Calculated properties

Rb₂PdF₃Cl (space group Amm2, no. 38), at the lattice parameters of K₂PdF₃Cl / DFT-PBEsol / K0: 36 GPa
Hf₄NbCN₄ (space group R3m, no. 160) / MACE-MPA-0 (machine-learned potential) / K0: 276 GPa
EuPd₂Si₂ (space group P4/nmm, no. 129) / DFT (r2SCAN) / K0: 116 GPa
YFeIrSi₂ (space group I4̄m2, no. 119) / hybrid DFT (HSE06) / K0: 169 GPa
Zr₂FeIr₂CoGa₂ (space group P4̄m2, no. 115) / MACE-MPA-0 (machine-learned potential) / K0: 180 GPa
Pd (space group Fm-3m) / DFT-PBEsol (remark: doubtful: the differences between the cells may be largely numerical noise or rounding) / K0: 205 GPa [measured: bulk modulus 193 GPa (fcc, 298 K, from elastic constants)]
SbInO3 (space group Cm) / DFT-PBEsol (remark: doubtful: it relaxed to a cell whose proportions differ from the given one's by over 8%) / K0: 80 GPa
PtCo₂Cu₂Al₅ (space group C2/m, no. 12) / MACE-MPA-0 (machine-learned potential) / K0: 142 GPa
Pt₂Al (space group P6₃/mmc, no. 194) / DFT-PBEsol / K0: 227 GPa
ScAg₅As (space group P4/mmm, no. 123) / hybrid DFT (HSE06) / K0: 78 GPa
Nb₃WTi₂C₆ (space group P3̄m1, no. 164) / DFT-PBEsol / K0: 312 GPa
Zr4Pd5In (space group P4/mmm) / DFT (r2SCAN) / K0: 128 GPa
FePt₃Pd₃ (space group Cm, no. 8) / EAM (force field) / K0: 250 GPa
LiLuPdGe (space group F4̄3m, no. 216) / DFT (r2SCAN) / K0: 101 GPa
AgSc₂AsSe₂ (space group I4̄m2, no. 119), at the lattice parameters of AgIn₂AsSe₂ / DFT-PBEsol / K0: 50 GPa
CaAg₂Se₂ (space group P3̄m1, no. 164) / PET-OMAD-S (machine-learned potential) / K0: 57 GPa
Fe₃Ru₅ (space group P2/m, no. 10) / MACE-MPA-0 (machine-learned potential) / K0: 221 GPa
Li₂Pb₂Se₃ (space group C2/m, no. 12) / PET-MAD-S 1.6 (machine-learned potential) / K0: 22 GPa
TiIrGe (space group P6̄m2, no. 187) / DFT-PBEsol / K0: 212 GPa
ZrAgGe (space group P4/nmm, no. 129) / MACE-MPA-0 (machine-learned potential) / K0: 123 GPa
PdCu₄Mg₃Zn (space group Fmm2, no. 42) / PET-MAD-S 1.6 (machine-learned potential) / K0: 86 GPa
Hf₂V₂C₃N (space group R3̄m, no. 166) / DFT (r2SCAN) / K0: 272 GPa
arsenic telluride (As₂Te₃) (space group C2/m, no. 12) / rev-vdW-DF2 (remark: doubtful: it relaxed to a cell whose proportions differ from the given one's by over 8%) / K0: 35 GPa [measured: As2Te3 (R-3m): bulk modulus 37 GPa (295 K, synchrotron powder XRD in a diamond anvil cell)]
CaYSe2 (space group P63/mmc) / DFT (r2SCAN) / K0: 64 GPa